Computed values

- Sn₂VS₂Se₄ [C2/m, monoclinic]: PBE+D3(BJ) atomic volume 22.5 Å3/atom
- cubic ZrCaO₃, at 4.5 GPa: PBEsol atomic volume 13.4 Å3/atom; vs measured: ZrCaO3 (Pm-3m) at ambient pressure: volume = 12.99 Å³/atom (diffraction)